1. zincblende AlSb: DFT (PBEsol) static k value 13 [experiment: static permittivity = 12.04]
2. MgIn (P4/mmm), -1% biaxial strain in the (110) plane: AM05 (remark: without LO-TO splitting) maximum zone-center phonon frequency (no LO-TO splitting) 217 cm⁻¹
3. CoPt2Ni (Cmmm), +2% equibiaxial strain in (010): EAM (force field) average volume per atom 13 Å^3/atom
4. rocksalt YS (Fm-3m): DFT (PBEsol) average volume per atom 20 Å^3/atom [experiment: volume = 20.65 Å³/atom (diffraction)]
5. MgIn2HfO6 (P-3m1): DFT (PBEsol) effective mass of electrons 0.29 m_e
6. SiGe (P3m1), +0.75% uniaxial strain parallel to [0001]: PW91 average volume per atom 22 Å^3/atom
7. BiTe (Fm-3m): DFT-LDA electronic density of states near the Fermi level (within about 0.2 eV) 0.775 states/eV per atom, Fermi-surface average of vF 12.34 10⁵ m/s
8. LaRu3Si2 (P6/mmm), +1.5% biaxial strain in the (0001) plane: DFT (PBEsol) electronic density of states near the Fermi level (within about 0.2 eV) 0.840 states/eV per atom, strain energy per atom 3.284 meV per atom
9. In2Si2O7 (C2/m), +2.25% biaxial strain in the (100) plane: AM05 calculated smallest direct gap 2.379 eV
10. chalcopyrite CdSiAs2 (I-42d): DFT (PBEsol) melting point 889.6 K [experiment: melting point = 857 °C (or peritectic or liquidus temperature)]
11. GaAlO3 (R3), +2.25% equibiaxial strain in (0001): HSE06@PBE calculated band gap 4.8 eV [experiment: GaAlO3 (alloy, R-3c): band gap = 6.45 eV (film, XPS energy-loss onset)]
12. AuCl (P63/mmc): DFT (PBE) average volume per atom 31 Å^3/atom
13. Y2ScAlN4 (R-3m): DFT (PBEsol) average volume per atom 12 Å^3/atom
14. Pt3TeSe5 (P31m), under uniaxial strain of +3% in the [11-20] direction, other dimensions fixed: DFT-LDA electronic density of states near the Fermi level (within about 0.2 eV) 0.297 states/eV per atom
15. Ca3PbSe (Pm-3m), under 1 GPa: DFT (PBEsol) calculated band gap 0.0 eV
16. Ge2SbAlS5, ultrathin sheet, isotropic in-plane strain of -1.6%: DFT (PBEsol) average distance from each atom to its closest neighbor 2.559 Å, vertical height h between the lowest and highest atoms 12.44 Å, minimum first-shell distance around S 2.356 Å, distance from sulfur to the furthest atom in its first coordination sphere 2.845 Å
17. Sc3CoBC3 (Cm), +1.5% uniaxial strain along [100]: DFT-LDA electronic density of states near the Fermi level (within about 0.2 eV) 0.422 states/eV per atom, strain energy per atom 1.945 meV per atom, axial stress under uniaxial loading (tensile positive) 4.238 GPa
18. TaMo (Pm-3m): MS2 average volume per atom 16 Å^3/atom
19. PbO, ultrathin sheet: WC frequency of the lowest Γ-point optical mode (negative values denote imaginary frequencies) 80.06 cm⁻¹
20. YLu3Fe4O12 (Pm): PBE+U unit-cell edge length a 5.247 Å, lattice parameter b 7.660 Å, lattice parameter c 5.580 Å, lattice parameter β (conventional cell) 90.00 deg
21. SmAuSi (P4/nmm): DFT (PBE) theoretical density 9.313 g/cm³, average distance from each atom to its closest neighbor 2.818 Å, unit-cell edge length a 4.382 Å, lattice parameter c 6.970 Å, average of the 4 shortest interatomic distances from the Au site 2.651 Å
22. CsSrBr3 (Pnma), +1% biaxial strain in the (001) plane: PBE0@PBE calculated band gap 6.4 eV
23. rock-salt AgCl (Fm-3m): DFT (PBEsol) average volume per atom 20 Å^3/atom [experiment: volume = 21.33 Å³/atom (diffraction)]
24. CoAl (R-3m), +1% equibiaxial strain in (0001): MACE-MPA-0 (machine-learned potential) strain energy per atom 2.142 meV per atom, average in-plane normal stress (+ tensile, − compressive) 2.732 GPa